NaAgAlF₆ in C2 | SevenNet-l3i5 (machine-learned potential) (remark: doubtful) | incompressibility: 37 GPa
Mg₃PCl₃ in Pm-3m | PET-OMat-S (machine-learned potential) | incompressibility: 54 GPa
SrMgAl₃ in I-4m2 | r²SCAN | ρλ product along [001]: 44.58 10⁻¹⁶ Ω m²
ZrNbSb in I4/mmm, +2% biaxial strain in the (100) plane, other dimensions held | DFT-LDA | density of states within about 0.2 eV of the Fermi energy: 0.610 states/eV per atom
Na₃HgF₆ in R3, pressure: 8 GPa | BLYP (remark: doubtful: a missing or small moment may come from starting with too little spin, or none) | calculated band gap: 0.00 eV
La₂OS₂ in P4/nmm | r²SCAN (remark: doubtful: it includes the strain energy of another functional's geometry) | E_f: -2.91 eV atom⁻¹
Pt3In4 in R-3m | rev-vdW-DF2 (remark: doubtful: it includes the strain energy of another functional's geometry) | E_f: -0.36 eV atom⁻¹
MgGe₂ in R-3m | PET-OMAD-S (machine-learned potential) | atomic volume: 20.5 A^3/atom
HfZr₅AuSn in Pmm2 | PET-OMat-S (machine-learned potential) | transverse acoustic velocity vT in polycrystalline form: 2.566 km s⁻¹ | θD from elastic constants: 305.6 K
Z-phase TaCrN, +0.5% biaxial strain parallel to (100) | r²SCAN | lattice parameter c: 7.413 Å | D_calc: 12.31 g/cc | mean nearest-neighbour (NN) spacing: 2.108 Å | shortest N nearest-neighbour distance: 2.087 Å | distance from nitrogen to the furthest atom in its first coordination sphere: 2.330 Å | strain component in the direction normal to (100): -0.333 %
Y4Co2Pt2BC in I4/mmm | r²SCAN | D_calc: 8.195 g/cc | mean nearest-neighbour (NN) spacing: 2.320 Å | a-axis lattice constant: 7.038 Å | lattice parameter c: 7.253 Å | average nearest-neighbor distance around C (CN = 2): 1.790 Å | average nearest-neighbor distance around B (CN = 2): 1.836 Å
orthorhombic CuGeO3 in Pmma, -0.5% biaxial strain in the (001) plane | MACE-MPA-0+D3(BJ) (machine-learned potential) (remark: not the ground state) | atomic volume: 12.0 A^3/atom; vs expt.: unstrained CuGeO3 (Pmma): volume = 11.95 Å³/atom (diffraction)
Ti₃Mo₂Pd in P4/mmm | r²SCAN | density of states within about 0.2 eV of the Fermi energy: 1.003 states/eV per atom | ħω_p (directional average): 4.681 eV | ħω_p,ab: 5.077 eV | c-axis Drude plasma frequency: 3.769 eV | ⟨ρλ⟩ (orientational average): 9.007 10⁻¹⁶ Ω m² | product of resistivity and electron mean free path in the ab plane: 7.690 10⁻¹⁶ Ω m²
SnSeS4 in P2/m, at 4 GPa | optB88-vdW (remark: without LO-TO splitting) | top zone-centre optical mode: 332 cm⁻¹
NiTi in P21/m, +2.4% shear strain between [100] and [010] | GGA-PBEsol (remark: doubtful: it relaxed to a cell whose proportions differ from the given one's by over 8%) | density of states within about 0.2 eV of the Fermi energy: 0.695 states/eV per atom | mean magnitude of the group velocity on the Fermi surface: 2.061 10⁵ m/s | E_strain: 2.232 meV atom⁻¹ | stress in shear: 2.225 GPa
Cs₂SrCaI₂Br₄ in I4/mmm | GGA-PBEsol (remark: without LO-TO splitting) | top zone-centre optical mode: 211 cm⁻¹